- BaSi2 in P6/mmm, point defect K(Ba), on 1 of 12 sublattice sites: DFT (r2SCAN) density of states within about 0.4 eV of the Fermi level 0.521 states/eV per atom
- Sr2PAt in R-3m: DFT (r2SCAN) volume 36.1 Å³/atom
- Rb3Bi, (110)-oriented slab, approximately 10 Å thick, with Na on the outermost Rb sites: DFT (PBEsol) mean distance to the nearest neighbour 3.577 Å, height between the outermost atoms 6.341 Å, distance from a replaced site to the nearest atom of the rest of the film 3.542 Å
- (11-20)-oriented LiCrSe2 surface in R-3m, 14.6 Å thick film: PBEsol+U+SOC largest spin moment on one atom 3.526 μB, largest orbital moment on one atom, in size 0.020 μB
- SrRuCuO5 in C2/c, neutral point defect V(Sr), 32-atom simulation cell: DFT (r2SCAN) density of states within about 0.4 eV of the Fermi level 0.571 states/eV per atom
- KB6 in Pm-3m, point defect Se(B), on 1 of 24 sublattice sites: DFT (r2SCAN) lattice constant a 4.281 Å, mean distance from the doped site to its 5 nearest neighbours 2.068 Å, change in volume per atom 4.932 %
- Ta2VFe3 in P63/mmc: DFT (PBEsol) density of states within about 0.4 eV of the Fermi level 1.314 states/eV per atom, spin polarisation near the Fermi level -11.08 %, shear modulus (Hill average) 84.75 GPa, Young's modulus (Hill average) 226.4 GPa, elastic constant C11 398.8 GPa, elastic constant C12 182.0 GPa
- Sr2Pt3Sn in R-3m, neutral point defect Pt(i), 24-atom simulation cell: MS0 density of states within about 0.4 eV of the Fermi level 0.426 states/eV per atom
- Li3Ba2NbN4 in C2/c: hybrid DFT (HSE06) lattice constant a 11.21 Å, lattice constant b 5.643 Å, lattice constant c 11.02 Å, density 4.833 g/cm³, mean distance to the nearest neighbour 2.145 Å, β of the conventional cell 118.8 °; vs measured: a = 11.296, b = 5.673, c = 11.347 Å (single crystal, 296 K, single-crystal X-ray diffraction, on the paper's own axes)
- LiCa2NTe in P4/mmm, point defect Co(Li), on 1 of 6 sublattice sites: hybrid DFT (HSE06) (remark: doubtful: it includes the strain energy of another functional's geometry) substitution energy 0.57 eV
- Hf3MnN in Cmcm, neutral point defect V(Hf) (site 1 of 2), 30-atom simulation cell: r2SCAN+rVV10 spin polarisation near the Fermi level -18.30 %, net spin moment of the cell 14.85 μB, largest spin moment on one atom 3.427 μB
- TiWRu3Co3 in P-4m2, Mg substituting for Ti, 1 in 4: OFR2 density of states within about 0.4 eV of the Fermi level 1.155 states/eV per atom
- ordered In0.5Al0.5Se in C2/c: r2SCAN+rVV10 mean electron effective mass 0.23 m_e
- Ba3W2O9 in R-3c, point defect Ga(W), on 1 of 4 sublattice sites: TASK computed widest gap near the Fermi level 3.083 eV, computed gap between filled and empty levels 1.097 eV
- TiMoS2Se2 in P3m1, neutral point defect V(Ti), 24-atom simulation cell: EV93 (remark: doubtful: the cell, or its vacuum, may be too small for this result) density of states within about 0.4 eV of the Fermi level 0.077 states/eV per atom
- RbAlS2 in C2, neutral point defect V(Rb), 32-atom supercell, referenced to the pure elements: MS-B86bl (remark: doubtful: it includes the strain energy of another functional's geometry) formation energy 3.66 eV
- (11-20)-oriented BaPdAs surface in P-6m2, 6.5 Å thick film: r2SCAN+SOC density of states within about 0.2 eV of the Fermi level 1.004 states/eV per atom
- Sc5AuAl4 in P4/mmm, neutral point defect V(Sc) (site 3 of 3), 40-atom supercell, referenced to the pure elements: hybrid DFT (HSE06) (remark: doubtful: it includes the strain energy of another functional's geometry) formation energy 1.47 eV
- Cs2K2ZnSb2 in R-3m: hybrid DFT (HSE06) hole mass (harmonic mean over directions) 1.354 m_e
- Y2GeCl2 in P-3m1, nanosheet, 1L: r2SCAN+rVV10 ionization energy 4.41 eV
- Pd9Cu2Bi in P4/mmm, point defect Ni(Pd) (site 2 of 4), on 1 of 18 sublattice sites: DFT (r2SCAN) lattice constant a 3.978 Å, lattice constant c 11.40 Å, mean distance from the doped site to its 12 nearest neighbours 2.685 Å, change in volume per atom -0.840 %
- (100)-oriented Ba4SbTe2Br surface in I4/mmm, 6.9 Å thick film: rev-vdW-DF2 electron affinity 2.55 eV
- Ba2Pd3In in R-3m, neutral In vacancy, 24-atom cell, from the pure elements: r2SCAN+SOC formation energy 1.52 eV
- (110)-oriented AgZnGa surface in I4mm, 12.2 Å thick film: HISS density of states within about 0.2 eV of the Fermi level 0.243 states/eV per atom